{"formula": "rhombohedral nickel gallate (NiGa2O4)", "sg": "R3m", "xc": "r²SCAN+U shifted to the HSE06 gap", "E_onset (direct absorption, α = 1/μm) [eV]": 3.68, "calculated excess of the optical onset over the energy gap [eV]": 0.84, "E_onset (direct absorption, α = 10/μm) [eV]": 4.72, "direct-transition absorption coefficient α(589 nm) [per μm]": 0.00, "ideal solar conversion efficiency of a 0.5 micron thick PV cell without phonon-assisted absorption [%]": 2.2}
{"formula": "NiPdTe3", "sg": "Pm", "xc": "r2SCAN", "worst-axis ρ_0λ [×10⁻¹⁶ Ω m²]": 35.7}
{"formula": "tetragonal SnLa2CaO", "sg": "P4/mmm", "xc": "r²SCAN+rVV10", "imaginary part of the dielectric constant due to interband transitions at 3 eV": 10, "imaginary part of the dielectric constant due to interband transitions at 5 eV": 6.3}
{"formula": "Na3Fe2O6", "sg": "C2", "xc": "HSE06", "calculated bandgap energy [eV]": 1.88}
{"formula": "tetragonal GaIr2Mg", "sg": "P4/mmm", "xc": "r2SCAN", "elastic shear modulus [GPa]": 110, "E-modulus [GPa]": 280, "transverse contraction ratio": 0.28, "density [g cm⁻³]": 14.1, "K [GPa]": 208, "A^U": 0.06}
{"formula": "Ti2InN", "sg": "R-3m", "xc": "r2SCAN", "absolute value of eQV_zz/h at the indium nucleus [MHz]": 451, "highest pure quadrupole resonance frequency of indium [MHz]": 75.1, "N-site V_zz [×10²¹ V/m²]": 0.09, "asymmetry parameter of the electric field gradient at N": 0.00, "absolute value of eQV_zz/h at the nitrogen nucleus [MHz]": 0.044, "highest pure quadrupole resonance frequency of nitrogen [MHz]": 0.033}
{"formula": "orthorhombic Au2Ca", "sg": "Imma", "xc": "r2SCAN", "mean atomic volume [Å³/atom]": 22.4, "experimental value": "volume = 21.88 Å³/atom (diffraction)"}
{"formula": "tetragonal SnMnF4", "sg": "I4_1md", "xc": "r²SCAN+U", "AFM–PM transition temperature T_N [K]": 28, "mean-field ordering temperature [K]": 44, "θ_CW [K]": -46, "bandwidth of spin-wave excitations [meV]": 4.6, "speed of the fastest magnons [km s⁻¹]": 1.8, "spin-wave velocity along the slowest direction [km s⁻¹]": 1.2}
{"formula": "tetragonal Al3AuLa4", "sg": "P4/mmm", "xc": "r2SCAN", "CIE 1976 lightness": 82, "a*": 2, "CIE b*": -2, "C*": 3}
{"formula": "CaIrCuSi2", "sg": "I-4m2", "xc": "r2SCAN", "mean atomic volume [Å³/atom]": 16.4}
{"formula": "orthorhombic IrMnGe", "sg": "Pnma", "xc": "r2SCAN", "magnetic moment per atom [μB/atom]": 1.34}
{"formula": "trigonal Np2MgBa3O9", "sg": "P-3m1", "xc": "r2SCAN", "effective hole mass parallel to the ab plane [m₀]": 4.1, "hole effective mass along c [m₀]": 4.6}
{"formula": "monoclinic ThAlRbSe4", "sg": "P2_1/m", "xc": "r²SCAN+rVV10", "mean atomic volume [Å³/atom]": 29.6}
{"formula": "monoclinic SnAg3Cl2F6", "sg": "C2/m", "xc": "r2SCAN", "magnetic moment per atom [μB/atom]": 0.00}
{"formula": "tetragonal CuAg2AsSe4", "sg": "I-4", "xc": "r²SCAN+rVV10", "number of 4p electrons per arsenic atom in filled states": 2.8, "number of 4p electrons per selenium atom in filled states": 4.6, "centroid of the occupied Se 4p PDOS (E_F = 0) [eV]": -3.52}
{"formula": "MoNi4Pd3", "sg": "I4/mmm", "xc": "r2SCAN", "mean Mo Bader volume [Å^3]": 13.1, "mean Ni Bader volume [Å^3]": 11.0, "mean Pd Bader volume [Å^3]": 14.9}
{"formula": "rhombohedral Sr2VB2O6", "sg": "R-3m", "xc": "r²SCAN+U", "magnetic moment per atom [μB/atom]": 0.00}
{"formula": "YScZn2", "sg": "P4/mmm", "xc": "r2SCAN", "closest Sc–Zn contact distance [Å]": 2.99, "closest Y–Zn contact distance [Å]": 2.99}
{"formula": "tetragonal Ga5RhCa", "sg": "P4/mmm", "xc": "r2SCAN", "3d-projected local density of states at the Fermi level per eV per calcium atom": 0.29, "4d-projected local density of states at the Fermi level per eV per rhodium atom": 0.31, "4s-projected local density of states at the Fermi level per eV per gallium atom": 0.038, "4p-projected local density of states at the Fermi level per eV per gallium atom": 0.24}
{"formula": "BaAgAuS2", "sg": "Cmme", "xc": "r2SCAN", "effective mass of electrons [m₀]": 0.53}
{"formula": "orthorhombic AlBa2Si", "sg": "Amm2", "xc": "r2SCAN", "magnetic moment per atom [μB/atom]": 0.19}
{"formula": "monoclinic CrON", "sg": "C2/m", "xc": "r2SCAN", "largest local spin moment inside an integration sphere [Bohr magnetons]": 1.70}
{"formula": "tetragonal MoW4V4", "sg": "I4/mmm", "xc": "r2SCAN", "ΔH_f [eV/atom]": -0.06}
{"formula": "monoclinic TiLaO3Br", "sg": "C2/m", "xc": "r2SCAN", "calculated smallest valence-to-conduction band separation at the same k-point [eV]": 3.51}